DFT results

With r2SCAN, we obtain for Ga1 O1 Sc3 (No. 194) a site moments (Sc) of 0.20 μB and a site moments (Ga) of -0.07 μB. Calculations on F8 In1 Na2 Pu1 (No. 47) with r2SCAN yield a site moments (Pu) of 4.44 μB. Calculations on Co1 Fe2 Ge1 (No. 123) with r2SCAN yield a site moments (Fe) of 2.88 μB, a site moments (Co) of 1.81 μB and a site moments (Ge) of -0.08 μB. When YCo4Ga (alloy, P6/mmm) is measured, the ordered moment is 0.7 μB (for Co, 2 K, powder neutron diffraction). With r2SCAN, we obtain for YCo4Ga (F-43m) a site moments (Y) of -0.23 μB and a site moments (Co) of 1.82 μB. Calculations on Cd2 Mn1 O6 Pu1 (No. 148) with r²SCAN+U yield a site moments (Mn) of 2.77 μB, a site moments (Pu) of 3.51 μB and a site moments (O) of -0.04 μB. Calculations on Co1 Pt7 (No. 225) with r2SCAN yield a site moments (Co) of 2.37 μB. With r²SCAN+U, we obtain for Ac3Ni2AlO9 (P-3m1) a site moments (Ni) of 1.22 μB. With r²SCAN+rVV10, we obtain for As1 Ce1 Cl2 Cs2 S3 (No. 62) a site moments (Ce) of 0.99 μB. With r2SCAN, we obtain for Fe2Pd4Cu3 (C2/m) a site moments (Fe) of 3.39 μB. Calculations on Na3CeTi2Se6 (C2/m) with r2SCAN yield a site moments (Ce) of 0.99 μB and a site moments (Ti) of 0.88 μB. Calculations on La3 Mg1 Y2 (No. 123) with r2SCAN yield a site moments (Mg) of -0.07 μB. Calculations on CsFePO4·6H2O (Imm2) with r²SCAN+U yield a site moments (Fe) of 3.51 μB.